Computed values

Task: estimate the HSE06 result for BaCaHf2O6 in Imm2 (in the unit cell of SrCaHf2O6).
Answer: calculated Eg^dir 5.759 eV

Task: estimate the AM05 result for ScLa2Ga3 in P4/mmm (remark: without LO-TO splitting).
Answer: top zone-centre optical mode 193 1/cm

Q: What does PBEsol give for Ba4CoCuO6 in C2/m?
A: The electronic DOS in a window of about ±0.4 eV centered on the Fermi energy is 0.359 states/eV per atom, the spin polarisation near the Fermi level is -81.00 % and the largest on-site spin moment is 1.498 Bohr magnetons.

Q: What does MACE-MPA-0 (machine-learned potential) give for TaNbW2Mo8 in P-1 (biaxial ε∥ = +1.2%, (100) plane)?
A: The strain energy per atom is 6.378 meV/atom and the mean in-plane normal stress in the tension-positive convention is 5.170 GPa.

Task: estimate the HISS result for A-type La2O3.
Answer: calculated band gap 5.9 eV
In experiments on it, the band gap is 5.8 eV (hexagonal).

Task: estimate the r²SCAN+D3(BJ)-ATM result for RbCuO in I4/mmm.
Answer: enthalpy of formation -1.1 eV atom⁻¹

Task: estimate the PBEsol result for Mg4Pt2GaGe in P-6m2.
Answer: elastic tensor component C33 165.8 GPa, elastic tensor component C44 51.74 GPa, Poisson's ratio νH in the Hill approximation 0.249, aggregate compressional wave velocity VP 4.840 km/s, vt (polycrystal) 2.799 km/s and θD from elastic constants 356.1 K

Q: What does PBEsol give for CdV2O6 in C2/m (remark: without LO-TO splitting)?
A: The top zone-centre optical mode is 978 1/cm.

Q: What does PBEsol give for SrLuAuSTe2 in Cmcm (remark: without LO-TO splitting)?
A: The top zone-centre optical mode is 237 1/cm.

Task: estimate the r2SCAN result for InAl2GaP2Bi2 in Amm2.
Answer: calculated density 5.499 g/cc, mean nearest-neighbour distance 2.525 Å, lattice parameter a 4.258 Å, lattice constant b 8.416 Å, unit-cell parameter c 12.11 Å and mean bond length at the Ga site for 4-fold coordination 2.602 Å

Q: What does HISS give for KAsS2 in P-3m1?
A: The calculated Eg^dir is 2.704 eV, the directionally averaged hole effective mass (harmonic mean) is 0.824 m0, the Hill-averaged shear modulus GH is 31.99 GPa, the isotropic Young's modulus in the Voigt–Reuss–Hill (VRH) scheme is 79.76 GPa, the elastic tensor component C11 is 101.5 GPa and the elastic tensor component C12 is 30.13 GPa.

Task: estimate the r2SCAN result for Ga3PSb2 in I-4m2 (external pressure of 1 GPa).
Answer: mean atomic volume 25 Å^3/atom

Q: What does rev-vdW-DF2 give for WMoS3Te in P3m1?
A: The mean atomic volume is 20 Å^3/atom.

Task: estimate the PBEsol result for Pd9Mg2Cd in P-3m1 (remark: without LO-TO splitting).
Answer: top zone-centre optical mode 264 1/cm

Task: estimate the HSE12s result for TaVWSi6 in Fmm2.
Answer: electronic DOS in a window of about ±0.2 eV centered on the Fermi energy 0.247 states/eV per atom

Task: estimate the PET-OMat-S (machine-learned potential) result for Li4Pd4Ge in I4/mmm.
Answer: elastic tensor component C11 176.7 GPa, elastic tensor component C12 36.76 GPa, elastic tensor component C13 56.05 GPa, elastic tensor component C33 100.8 GPa and elastic tensor component C44 43.89 GPa

Task: estimate the HSE06 result for ZnMoN2 in P63/mmc (biaxial ε∥ = -1.5%, (10-10) plane) (remark: without LO-TO splitting).
Answer: top zone-centre optical mode 797 1/cm

Task: estimate the DD-RSH-CAM result for ordered Sc0.5Al0.5N in R3m (biaxial ε∥ = +2%, (0001) plane).
Answer: calculated Eg^dir 4.804 eV

Task: estimate the SCAN result for Hf2Zr2O in P4/mmm.
Answer: mean atomic volume 18 Å^3/atom

Task: estimate the HSE06 result for Ti3Mo3Ge2Si in P-62m (-1% uniaxial strain parallel to [0001]).
Answer: minimum optical phonon frequency ω_min at the Γ point (imaginary modes negative) 127.9 1/cm

Q: What does RS-DDH+SOC give for TeSe3O12 in P2 (applied [001]–[010] shear of +3%)?
A: The calculated Eg^dir is 3.367 eV.

Task: estimate the r2SCAN result for SrNbNO2 in P4mm (+1.5% shear strain between [100] and [001]).
Answer: minimum optical phonon frequency ω_min at the Γ point (imaginary modes negative) 139.3 1/cm, ⟨ε∞⟩ 4.943 and orientationally averaged refractive index in the long-wavelength limit 2.223

Q: What does PBEsol give for ZnV2O6 in Amm2 (+2% biaxial (001) strain at constant perpendicular cell length)?
A: The strain energy per atom is 7.297 meV/atom and the mean in-plane normal stress in the tension-positive convention is 3.800 GPa.

Q: What does ωB97X give for HgGa2S2Se2 in C2?
A: The calculated band gap is 6.4 eV.

Q: What does PBEsol give for Cs2NaGaBr6 in Fm-3m (in the unit cell of Cs2NaInBr6)?
A: The ⟨ε∞⟩ is 3.440, the orientationally averaged refractive index in the long-wavelength limit is 1.855, the birefringence (ne − no) is 0.000 and the minimum optical phonon frequency ω_min at the Γ point (imaginary modes negative) is 12.96 1/cm.

Task: estimate the HSE06 result for CsCu2VS4 in Ama2.
Answer: highest Γ-point phonon frequency of the simulation cell 493.5 1/cm

Q: What does PBEsol give for Cu2SiSe3 in Cmc21?
A: The mean atomic volume is 20 Å^3/atom.

Q: What does PBEsol give for CaSn2 in P-3m1 (+4.5% strain along [11-20], no Poisson relaxation)?
A: The σ (uniaxial, tension positive) is 2.798 GPa.

Task: estimate the LDA result for K2SnHfTe3Se in Pm (remark: doubtful: it includes the strain energy of another functional's geometry).
Answer: enthalpy of formation -0.9 eV atom⁻¹

Q: What does HSE06 give for Rb2Cu2HfS4 in C222 (remark: without LO-TO splitting)?
A: The top zone-centre optical mode is 390 1/cm.

Task: estimate the r²SCAN+rVV10 result for h-BN in P63/mmc (-0.5% uniaxial strain along [11-20]) (remark: without LO-TO splitting).
Answer: top zone-centre optical mode 1377 1/cm
When unstrained BN (hexagonal, AA' stacking, P63/mmc) is measured, the highest zone-centre phonon is 1367 cm⁻¹ (infrared spectroscopy).

Task: estimate the r2SCAN result for CaRu2P2 in I4/mmm (in the unit cell of CaCo2P2).
Answer: electronic DOS in a window of about ±0.2 eV centered on the Fermi energy 0.327 states/eV per atom